Simulation summary

Q: What does r2SCAN give for monoclinic ordered LuTa<sub>0.5</sub>Nb<sub>0.5</sub>O<sub>4</sub> (P2, monoclinic) (under biaxial strain of +2.4% in the (010) plane)?
A: The hole mass (harmonic mean over directions) is 1.674 m_e.

Task: estimate the PBE result for Ta3NbO10 (Pm).
Answer: hole mass (harmonic mean over directions) 2.008 m_e

Q: What does PBE give for monoclinic Sc<sub>5</sub>InN<sub>6</sub> (P2/m, monoclinic) ((001)-plane biaxial strain: +2.4%, cell clamped out of plane)?
A: The hole mass (harmonic mean over directions) is 0.443 m_e, the energy relative to the unstrained cell is 19.54 meV/atom and the mean in-plane stress, positive in tension is 10.54 GPa.

Task: estimate the PBE result for GeSiO4 (C2) (at 12 GPa) (remark: doubtful).
Answer: hole mass (harmonic mean over directions) 3.073 m_e

Q: What does revPBE give for monoclinic HfSi<sub>3</sub>O<sub>8</sub> (P2/m, monoclinic)?
A: The hole mass (harmonic mean over directions) is 1.726 m_e.

Q: What does LDA+U give for trigonal titanium dioxide (TiO<sub>2</sub>) (P3<sub>2</sub>21, trigonal) (remark: doubtful)?
A: The hole mass (harmonic mean over directions) is 1.681 m_e.
Experimentally, TiO2 (anatase, I41/amd) has a hole mass of 0.8 m_e (298 K).

Task: estimate the PBE result for hexagonal ScBaPI<sub>2</sub> (P-6m2, hexagonal) (under an applied pressure of 6 GPa).
Answer: hole mass (harmonic mean over directions) 0.192 m_e

Task: estimate the WC result for orthorhombic Ca2Si (Pnma) (-3% uniaxial strain along [010]).
Answer: hole mass (harmonic mean over directions) 0.443 m_e, energy relative to the unstrained cell 4.297 meV/atom and uniaxial stress, positive in tension -1.711 GPa

Q: What does PBEsol give for a 2D form of ordered BiSbS<sub>1.5</sub>TeSe<sub>0.5</sub>?
A: The hole mass (harmonic mean over directions) is 0.297 m_e.

Q: What does PBE give for GeSi2N4 (Pm) (+0.5% uniaxial strain along [100])?
A: The hole mass (harmonic mean over directions) is 1.219 m_e, the energy relative to the unstrained cell is 0.220 meV/atom and the uniaxial stress, positive in tension is 1.351 GPa.

Task: estimate the PBE result for MgPb4S3Se2 (Cm) (+4.5% shear strain between [001] and [010]).
Answer: hole mass (harmonic mean over directions) 0.229 m_e, energy relative to the unstrained cell 5.648 meV/atom and shear stress 1.414 GPa

Q: What does PBE give for Rb2S3 (Cmc21)?
A: The hole mass (harmonic mean over directions) is 2.885 m_e.

Task: estimate the WC result for InGaAl2O6 (R3) (+2.4% biaxial strain in the (0001) plane, other dimensions held).
Answer: hole mass (harmonic mean over directions) 2.232 m_e

Q: What does PBEsol give for cubic Ag<sub>2</sub>VNbO<sub>6</sub> (Fm-3m, cubic) (in the Na<sub>2</sub>VNbO<sub>6</sub> lattice)?
A: The hole mass (harmonic mean over directions) is 1.546 m_e.

Q: What does LDA give for TiGe2O6 (C222) (on the lattice of SnGe2O6) (remark: doubtful)?
A: The hole mass (harmonic mean over directions) is 3.362 m_e.

Q: What does r2SCAN give for perovskite yttrium chromite (under biaxial strain of -2% in the (100) plane) (remark: not the ground state)?
A: The hole mass (harmonic mean over directions) is 2.627 m_e, the largest spin moment on one atom is 2.813 μB, the energy relative to the unstrained cell is 9.816 meV/atom and the mean in-plane stress, positive in tension is -7.087 GPa.
Measurements on YCrO3 (Pnma) find an ordered moment of 2.45 μB (for Cr, at 12 K, by neutron diffraction, on a powder).

Q: What does PBE give for hexagonal ordered Hg<sub>0.5</sub>Zn<sub>0.5</sub>S (P6<sub>3</sub>mc, hexagonal) (+1.5% uniaxial deformation along [1-100])?
A: The hole mass (harmonic mean over directions) is 0.148 m_e, the energy relative to the unstrained cell is 0.865 meV/atom and the uniaxial stress, positive in tension is 0.842 GPa.

Q: What does r2SCAN give for monoclinic ordered Ge<sub>0.25</sub>Si<sub>0.75</sub>O<sub>2</sub> (C2/m, monoclinic) (under biaxial strain of +1% in the (010) plane)?
A: The hole mass (harmonic mean over directions) is 1.297 m_e, the energy relative to the unstrained cell is 2.257 meV/atom and the mean in-plane stress, positive in tension is 4.875 GPa.

Q: What does PBEsol give for cubic BTO (Pm-3m, cubic) (+4.5% strain along [001], no Poisson relaxation) (remark: doubtful)?
A: The hole mass (harmonic mean over directions) is 1.172 m_e.

Q: What does r²SCAN+rVV10 give for hexagonal ordered W<sub>0.5</sub>Mo<sub>0.5</sub>Te<sub>2</sub> (P-6m2, hexagonal) (under an applied pressure of 1.5 GPa)?
A: The hole mass (harmonic mean over directions) is 1.230 m_e.

Task: estimate the mBJ result for orthorhombic Zr<sub>2</sub>HfSiO<sub>8</sub> (Cmm2, orthorhombic).
Answer: hole mass (harmonic mean over directions) 2.721 m_e

Q: What does PBE+D3(BJ) give for MgInAlO4 (R3m) (+1% uniaxial strain along [1-100]) (remark: doubtful)?
A: The hole mass (harmonic mean over directions) is 2.815 m_e.

Task: estimate the revTPSS result for B1 barium oxide.
Answer: hole mass (harmonic mean over directions) 1.045 m_e

Task: estimate the PBEsol result for tetragonal KBiTi<sub>2</sub>O<sub>6</sub> (P4/mmm, tetragonal) (remark: doubtful).
Answer: hole mass (harmonic mean over directions) 1.522 m_e

Task: estimate the PBEsol result for nitratine (sodium nitrate) (R-3c, rhombohedral) ([0001]–[11-20] shear strain: +2.25%) (remark: doubtful).
Answer: hole mass (harmonic mean over directions) 6.798 m_e

Task: estimate the PBE+D3(BJ) result for orthorhombic ordered MoS<sub>1.5</sub>Te<sub>0.5</sub> (Imm2, orthorhombic) (+1.6% strain along [100], no Poisson relaxation).
Answer: hole mass (harmonic mean over directions) 2.025 m_e, energy relative to the unstrained cell 2.697 meV/atom and uniaxial stress, positive in tension 2.977 GPa

Q: What does LDA give for hexagonal cesium magnesium chloride (P6<sub>3</sub>/mmc, hexagonal) (+0.75% uniaxial deformation along [0001])?
A: The hole mass (harmonic mean over directions) is 1.528 m_e, the energy relative to the unstrained cell is 0.258 meV/atom and the uniaxial stress, positive in tension is 0.432 GPa.

Q: What does WC give for rhombohedral PbGeCl<sub>4</sub> (R-3m, rhombohedral) (remark: doubtful)?
A: The hole mass (harmonic mean over directions) is 1.189 m_e.

Q: What does LDA give for trigonal GeSi<sub>5</sub>C<sub>6</sub> (P3m1, trigonal) (-3% uniaxial deformation along [11-20])?
A: The hole mass (harmonic mean over directions) is 0.580 m_e, the energy relative to the unstrained cell is 14.35 meV/atom and the uniaxial stress, positive in tension is -14.84 GPa.

Task: estimate the r2SCAN result for orthorhombic SrPbTi<sub>2</sub>O<sub>6</sub> (Pmm2, orthorhombic) (remark: doubtful).
Answer: hole mass (harmonic mean over directions) 0.979 m_e

Task: estimate the PBE result for hexagonal perovskite rubidium nickel chloride (under biaxial strain of -1.5% in the (0001) plane) (remark: doubtful).
Answer: hole mass (harmonic mean over directions) 1.618 m_e

Task: estimate the optB88-vdW result for tetragonal SnZnO<sub>2</sub> (P4mm, tetragonal).
Answer: hole mass (harmonic mean over directions) 1.148 m_e